Computed values

crystal & space group & system & method & volume [Å³ per atom] & experiment \\
\hline
SrNi2Al & R-3m & - & HSE12 & 19.5 & - \\
ZrLu2N3 & #164 & - & mBEEF & 12.8 & - \\
Cd6S5Se & #164 & - & r²SCAN+SOC & 20.7 & - \\
tricalcium dibismuthide & #164 & - & DFT (PBEsol) & 33.8 & - \\
ZrVN & P3m1 & - & DFT-LDA & 12.8 & - \\
Rh2MnTa & #123 & - & MACE-MPA-0 (machine-learned potential) & 14.8 & - \\
NiCoHfSi3 & #160 & (0001)-plane biaxial strain: -1% & PET-OMAD-S (machine-learned potential) & 14.1 & - \\
Sn3WHf2 & #166 & - & PET-OMAD-S (machine-learned potential) & 20.7 & - \\
GeSi2 & #141 & 0.5 GPa & DFT (PBEsol) & 20.7 & - \\
carborundum & #44 & (100)-plane biaxial strain: +1.6% & Tersoff (force field) & 10.7 & unstrained SiC (R3m): volume = 10.33 Å³/atom (diffraction) \\
AgNaH3 & #139 & - & hybrid DFT (HSE06) & 10.8 & - \\
Zn4TaZr & #216 & - & MACE-MPA-0 (machine-learned potential) & 15.8 & - \\